DFT results

## rocksalt MgTe
PET-OMat-S+D3(BJ) (machine-learned potential) results
V/N: 25 Å³/atom
measured: MgTe (P63mc): volume 32.42 Å³/atom (diffraction)

## GaIn5N6 (P3m1), +1.5% biaxial strain in the (11-20) plane
DFT-PBE results
V/N: 16 Å³/atom

## Al2PAs (R3m, #160)
DFT-PBEsol results
V/N: 22 Å³/atom

## lithium magnesium arsenide (LiMgAs) (F-43m, #216)
PBE+D2 results
V/N: 19 Å³/atom